First-principles data

Q: What does MS0 give for AuInTe2 (space group P1) (+0.8% biaxial strain parallel to (001))?
A: The cell volume per atom is 32.8 Å³/atom.

Task: estimate the HSE06+D3(BJ) result for MoSTe (space group Cm) (uniaxial strain ε = -3% along [010]).
Answer: computed band-gap energy 1.09 eV

Q: What does HSE06 give for RbZnSbI6 (space group P312)?
A: The computed band-gap energy is 3.02 eV.

Task: estimate the r2SCAN+rVV10 result for NiAs-type SnCu.
Answer: cell volume per atom 18.4 Å³/atom
As measured, it has a volume of 19.33 Å³/atom (diffraction).

Q: What does PBEsol give for Sr2ScNbO6 (space group Fm-3m)?
A: The VRH shear modulus G is 97.09 GPa, the E_VRH is 243.2 GPa, the second-order elastic constant C11 is 328.5 GPa, the second-order elastic constant C12 is 81.53 GPa and the second-order elastic constant C44 is 82.62 GPa.

Task: estimate the PBEsol result for Zn3Sn3Sb5P (space group Cm) (remark: doubtful: it relaxed to a cell whose proportions differ from the given one's by over 8%).
Answer: cell volume per atom 29.2 Å³/atom

Q: What does PBEsol give for Ba2SrIn (space group P4mm)?
A: The K_0 is 14 GPa.

Q: What does rVV10 give for ZrSn3S3Se5 (space group P3m1)?
A: The cell volume per atom is 25.6 Å³/atom.

Task: estimate the rVV10 result for Y2ZrN2 (space group R-3m).
Answer: electronic DOS in a window of about ±0.2 eV centered on the Fermi energy 0.498 states/eV per atom, VRH shear modulus G 36.77 GPa, E_VRH 99.66 GPa, second-order elastic constant C11 244.4 GPa, second-order elastic constant C12 60.56 GPa and second-order elastic constant C13 52.36 GPa

Q: What does M06-2X give for TaPtAl (space group F-43m) (uniaxial strain ε = -1.2% along [110])?
A: The computed minimum direct band gap is 3.434 eV.

Task: estimate the PET-OMat-S (machine-learned potential) result for MgCdSnS3 (space group P3m1) (-0.5% biaxial strain parallel to (11-20)) (remark: without LO-TO splitting).
Answer: top zone-centre optical mode 279 1/cm

Task: estimate the HSE06 result for ordered Ba0.5Ca0.5ZnSi (space group P-3m1).
Answer: formation energy -0.44 eV per atom

Q: What does PET-OMAD-S (machine-learned potential) give for Ta2CrIr (space group P4/mmm) (-1.2% biaxial strain parallel to (001))?
A: The lowest zone-centre optic mode frequency (negative when imaginary) is 106.2 1/cm.

Q: What does TPSSh give for chalcopyrite AgGaS2 (space group I-42d)?
A: The computed band-gap energy is 1.95 eV.
Measurements on it find a band gap of 2.7 eV (300 K, thermal gap).

Task: estimate the r2SCAN result for La2NiGa3 (space group Pmm2).
Answer: electronic DOS in a window of about ±0.2 eV centered on the Fermi energy 0.878 states/eV per atom, Drude plasma energy ħω_p averaged over directions 3.227 eV and orientationally averaged ρλ figure of merit 15.52 10⁻¹⁶ Ω m²

Task: estimate the r2SCAN result for Al7NAs6 (space group R3m).
Answer: electron effective mass m* 0.19 m_e

Q: What does HSE12s+SOC give for Na2PtS2 (space group Immm) (remark: doubtful)?
A: The electron effective mass m* is 0.43 m_e.

Q: What does PBEsol give for TiPd5Si4 (space group P4/mmm)?
A: The lowest zone-centre optic mode frequency (negative when imaginary) is 25.41 1/cm.

Q: What does LDA+U give for CoNiTe2O2 (space group P4mm) (-1.2% biaxial strain parallel to (001))?
A: The magnetization M is 0.57 μ_B/atom.

Q: What does optB88-vdW give for Nb2Sn (space group Cmmm)?
A: The K_0 is 144 GPa.

Task: estimate the mBEEF result for Sn3PtS6Se2 (space group P3m1) (remark: doubtful: it includes the strain energy of another functional's geometry).
Answer: formation energy -0.39 eV per atom

Q: What does r2SCAN+D3(BJ)-ATM give for CuS (cupric sulfide) (space group P6_3mc) (-1.2% biaxial strain parallel to (0001))?
A: The computed band-gap energy is 0.00 eV.

Task: estimate the PET-OMat-S (machine-learned potential) result for NbRuRhGa (space group F-43m).
Answer: cell volume per atom 15.1 Å³/atom

Task: estimate the PET-OMAD-S (machine-learned potential) result for Ag2CuSbTe4 (space group I-42m).
Answer: lowest zone-centre optic mode frequency (negative when imaginary) 21.23 1/cm